DFT results

compound & symmetry & case & theory & remark & result & experimental value \\
\hline
trigonal ordered In0.25Ga0.75S & P3m1 & - & PET-OMat-S+D3(BJ) (machine-learned potential) & - & E_form -0.7 eV atom⁻¹ & - \\
trigonal Al2GaAs3 & P3m1 & +1.6% uniaxial strain parallel to [1-100] & HSE06@PBE & - & calculated minimum vertical band gap 1.752 eV & - \\
L12 Ni3Si & - & - & LDA & - & bulk elastic modulus 265 GPa & - \\
tetragonal Ni2Fe & I4/mmm & +2.4% (001) biaxial strain & PBEsol & - & a-axis length 2.531 Å; cell length c 10.16 Å; mass density 8.837 g/cm3; ⟨dNN⟩ 2.461 Å; shortest Fe–X distance (X in the first shell) 2.461 Å; longest Fe bond length in the first coordination shell 2.531 Å & unstrained Ni2Fe (awaruite, Pm-3m): density 8.1 g/cm³ (natural mineral, specific gravity, minor Co, S and SiO2) \\
orthorhombic Hf3GeO8 & Cmmm & under 6 GPa & r2SCAN & - & average volume per atom 10 A^3/atom & - \\
rhombohedral ordered Ge2.5Si0.5N4 & R-3m & - & PET-OMat-S+D3(BJ) (machine-learned potential) & without LO-TO splitting & highest phonon wavenumber at q = 0 (without LO–TO splitting) 836 1/cm & - \\
Mg2AsCl & R3m & +3% biaxial strain in the (0001) plane & PBEsol & - & strain perpendicular to the (0001) plane -4.954 % & - \\
NaLuO2 & R-3m & - & PET-MAD-S 1.6+D3(BJ) (machine-learned potential) & - & average volume per atom 13 A^3/atom & - \\
tetragonal TaZrPb2O6 & P4/mmm & -0.75% (001) biaxial strain & r2SCAN & - & a-axis length 5.777 Å; cell length c 4.128 Å; mass density 9.431 g/cm3; ⟨dNN⟩ 2.190 Å; shortest O–X distance (X in the first shell) 1.986 Å; longest O bond length in the first coordination shell 2.100 Å & - \\
S & P3121 & - & PET-OMAD-S+D3(BJ) (machine-learned potential) & doubtful: it relaxed to a cell whose proportions differ from the given one's by over 8% & C44 26.99 GPa; Poisson's ratio νH in the Hill approximation 0.307 & S (amorphous, glassy): Poisson's ratio 0.379 (273 K) \\
NbAl5 & P6322 & - & r2SCAN & - & average volume per atom 16 A^3/atom & - \\
trigonal ordered CdS0.375Te0.625 & P3m1 & - & PBEsol & - & a-axis length 4.414 Å; cell length c 28.92 Å; mass density 5.557 g/cm3; ⟨dNN⟩ 2.650 Å; shortest Te–X distance (X in the first shell) 2.766 Å; longest Te bond length in the first coordination shell 2.819 Å & - \\
AsSb3SeTe5 & Cm & - & PBE+D3(BJ) & - & a-axis length 14.92 Å; lattice parameter b 4.117 Å; cell length c 9.481 Å; mass density 6.613 g/cm3; ⟨dNN⟩ 2.797 Å; β (conventional cell) 93.80 ° & - \\
SrHBr & P4/nmm & - & LDA & - & average ε∞ 4.122; isotropically averaged refractive index n(λ → ∞) 2.030; Δn (ne − no) 0.015 & - \\
ordered Zr0.5Ti0.5PCl & - & nanosheet, +2% in-plane biaxial strain & r2SCAN & doubtful & electron affinity 5.7 eV & - \\
monoclinic ordered Ga0.8Al0.2As & Cm & - & PW91 & - & electron band mass 0.03 mₑ & - \\
cubic GeS2 & Pa-3 & - & r²SCAN+D3(BJ) & - & D(E) averaged from about 0.4 eV below to about 0.4 eV above EF 0.319 states/eV per atom; total energy with respect to the I-42d structure 416.8 meV per atom & - \\
trigonal ordered Cd0.25Zn0.75S & P3m1 & sheared by +2.25% between the [0001] and [11-20] axes & HSE06@PBE & - & calculated minimum vertical band gap 2.499 eV & Cd0.25Zn0.75S (alloy, P63mc): band gap 3.2 eV (film, optical absorption) \\
Ca2SnO4 & Pbam & -1% uniaxial strain along [001] & r2SCAN & - & average volume per atom 13 A^3/atom & unstrained Ca2SnO4 (Pbam): volume 13.02 Å³/atom (diffraction) \\
rhombohedral TiBaO3 & R3m & - & PBE & - & lowest optical phonon frequency at Γ (imaginary shown as negative) 153.0 1/cm & - \\
Sc4In3YN8 & Pm & +1.6% biaxial strain in the (001) plane, other dimensions held & HSE06 & - & calculated VBM–CBM gap 2.1 eV & - \\
WMoO6 & P21/m & -1.5% biaxial strain in the (001) plane, other dimensions held & PBEsol & doubtful: the gap is so narrow that the bands may be crossed or inverted & calculated VBM–CBM gap 0.1 eV & - \\
rhombohedral InSnAu4 & R3 & under 8 GPa & r2SCAN & - & a-axis length 5.465 Å; cell length c 13.05 Å; mass density 15.07 g/cm3; ⟨dNN⟩ 2.778 Å; average of the 16 shortest interatomic distances from the In site 3.239 Å & - \\
monoclinic ordered Ga0.5Al1.5BP3 & Cm & - & PET-MAD-S 1.6 (machine-learned potential) & without LO-TO splitting & highest phonon wavenumber at q = 0 (without LO–TO splitting) 662 1/cm & - \\
tetragonal NiPtFe6 & P4/mmm & - & PBEsol & - & net magnetic moment μ 2.2 Bohr magnetons per atom & - \\
rhombohedral Ga2B2PSb3 & R3m & - & MACE-MPA-0 (machine-learned potential) & - & average volume per atom 21 A^3/atom & - \\
rhombohedral GaInS3 & R-3 & +1.5% uniaxial strain parallel to [0001] & PBE & - & a-axis length 6.401 Å; cell length c 17.70 Å; mass density 4.454 g/cm3; ⟨dNN⟩ 2.475 Å; shortest S–X distance (X in the first shell) 2.450 Å; longest S bond length in the first coordination shell 2.771 Å & - \\
monoclinic ordered InGa0.5Al0.5O3 & Cm & - & PBEsol & - & average volume per atom 11 A^3/atom & - \\
Ge2Bi2Te5 & Cm & +0.75% uniaxial strain along [100] & PET-MAD-S 1.6 (machine-learned potential) & - & average volume per atom 34 A^3/atom & - \\
trigonal Mg3Sb2 & - & same cell size and shape as Mg3Bi2 & r2SCAN & - & calculated VBM–CBM gap 0.5 eV & unstrained Mg3Sb2 (hexagonal, P-3m1): band gap 0.82 eV \\
epsilon-Cu3Sn & Pmmn & +3.6% biaxial strain in the (001) plane & r2SCAN & doubtful & strain energy 14.49 meV per atom & - \\
rhombohedral ZrHf4CN4 & R3m & -1.2% uniaxial strain parallel to [1-100] & PBE & - & average volume per atom 12 A^3/atom & - \\